DFT results

Formula; Symmetry; Case; measured; Functional; Remark; Result
Rb₄Li₂BiSb; Amm2; -; -; mTASK; -; calculated smallest direct gap 2.976 eV
MgYNi₂Bi₂; P-3m1; -; -; HSE06; -; calculated electronic band gap 0.00 eV
CaAgSI; R-3m; -; -; r2SCAN+D3(BJ); -; m_e* 0.41 m_0
SiGe; Cm; -; Si0.5Ge0.5 (alloy, amorphous): optical gap = 1.45 eV (film, hydrogenated a-Si,Ge:H, about 50 at.% Ge, glow discharge, Tauc plot); TASK; -; calculated electronic band gap 0.96 eV
Ti2NbAl3; P-3m1; -; -; TPSS; -; DOS near E_F (about ±0.2 eV) 0.647 states/eV per atom
KSbTe₂; R-3m; -; -; HSE06; doubtful; hole effective mass m_h* harmonically averaged over directions 0.932 m_0
Rb₂VCl₃F; Immm; +2.4% uniaxial strain along [001], other dimensions held; -; CHGNet 0.3.0 (machine-learned potential); not the ground state; wavenumber of the lowest-lying optical phonon at the Brillouin zone centre (negative if imaginary) 16.69 cm⁻¹
Zr8Pd; I4/mmm; -; -; r2SCAN; -; DOS near E_F (about ±0.2 eV) 1.384 states/eV per atom
HfTe; P-6m2; at 2 GPa; -; LAK; -; cell volume per atom 23.6 Å³ per atom
MgInGa₄O₈; F-43m; -; -; r2SCAN; -; wavenumber of the lowest-lying optical phonon at the Brillouin zone centre (negative if imaginary) 129.9 cm⁻¹
CsTiO₆Cl; P312; -; -; PBEsol; -; cell volume per atom 15.2 Å³ per atom
L12 FePt₃; Pm-3m; +1.6% biaxial strain in the (001) plane, other dimensions held; -; r2SCAN; not the ground state; "mean distance to the closest neighbouring atom 2.772 angstrom; distance from platinum to the closest atom in its first coordination shell 2.772 angstrom; distance from Pt to its farthest first-shell neighbor 2.794 angstrom"
Pt₂P₃N; P2₁; -3% uniaxial strain along [010]; -; PBE0; -; calculated smallest direct gap 1.988 eV
AgInGeSe4; I-4; +1.5% uniaxial strain along [001], other dimensions held; -; PBEsol; -; wavenumber of the lowest-lying optical phonon at the Brillouin zone centre (negative if imaginary) 48.59 cm⁻¹
WPt₂Ni; I4/mmm; -; -; AM05; -; formation energy -0.27 eV per atom
lithium hexafluoroniobate; Fm-3m; -; -; LDA; -; "G_VRH 24.42 GPa; Hill Young's modulus E_H 62.41 GPa; stiffness matrix element C11 106.7 GPa; stiffness matrix element C12 16.97 GPa; stiffness matrix element C44 15.84 GPa"
Fe₆SiGe₂; P-62m; -; -; HSE06; "doubtful: the run may have ended in a false, metastable or unconverged electronic or spin state; without LO-TO splitting"; highest Γ-point phonon frequency 357 cm⁻¹
PtNi₅; P-6m2; +1.5% biaxial strain in the (0001) plane, other dimensions held; -; HSEsol; -; calculated electronic band gap 0.00 eV
cubic indium nitride; -; -2.4% biaxial strain in the (001) plane; unstrained InN (zincblende, F-43m): band gap = 0.61 eV (direct); HSE06; -; calculated electronic band gap 0.47 eV
Ag₃Al₂GaSe₆; C2; -; -; r2SCAN; -; cell volume per atom 24.7 Å³ per atom
LaAgCuIn₃; P-6m2; -; -; PBEsol; -; "stiffness matrix element C33 139.6 GPa; stiffness matrix element C44 40.03 GPa; direction-averaged ω_p 4.448 eV; unscreened plasma energy in the basal plane 4.516 eV; Drude ħω_p (c-axis component) 4.308 eV; bulk resistivity × MFP, directional mean 17.56 10⁻¹⁶ Ω m²"
tetradymite Bi₂Te₂S; -; +1.2% shear strain between [11-20] and [0001]; unstrained Bi2Te2S (R-3m): band gap = 0.22 eV (polycrystal, from the Seebeck coefficient against temperature); r2SCAN; -; calculated electronic band gap 0.58 eV
NbPd₂Al₃; P4/mmm; -; -; r2SCAN; -; formation energy -0.73 eV per atom
zirconia; P4₂/nmc; -; band gap = 5.8 eV (tetragonal); PBEsol; -; calculated electronic band gap 4.00 eV
W2IrRh; P4/mmm; -; -; HSE06; -; "DOS near E_F (about ±0.2 eV) 0.320 states/eV per atom; mean Fermi velocity ⟨v_F⟩ 9.611 10⁵ m/s; G_VRH 202.5 GPa; Hill Young's modulus E_H 509.9 GPa; stiffness matrix element C11 746.9 GPa; stiffness matrix element C12 90.29 GPa"
IrRhCu2; P4mm; -; -; PBEsol; without LO-TO splitting; highest Γ-point phonon frequency 256 cm⁻¹
Sc₃Se₂S; Cmcm; -; -; SevenNet-l3i5 (machine-learned potential); -; "polycrystalline shear wave velocity 2.811 km s⁻¹; θ_D from elastic constants 345.6 K"
Hf4CO3; P4/mmm; -; -; MACE-MPA-0 (machine-learned potential); -; "stiffness matrix element C44 76.56 GPa; Poisson's ratio (Voigt–Reuss–Hill average) 0.329; polycrystalline longitudinal elastic wave velocity v_l 5.063 km s⁻¹; polycrystalline shear wave velocity 2.556 km s⁻¹; θ_D from elastic constants 374.3 K"
ReO3-type calcium hexafluorozirconate; -; +0.8% biaxial strain in the (001) plane; -; HSE06; -; calculated electronic band gap 9.20 eV
LiIrTe₂; P-3m1; +4.5% shear strain between [11-20] and [1-100]; -; r2SCAN; -; wavenumber of the lowest-lying optical phonon at the Brillouin zone centre (negative if imaginary) 142.6 cm⁻¹
Cu₂SiTe₃; Imm2; -; -; PBEsol; -; formation energy -0.04 eV per atom
BaCdSe₂O₆; R-3; -; -; rev-vdW-DF2; -; hole effective mass m_h* harmonically averaged over directions 2.898 m_0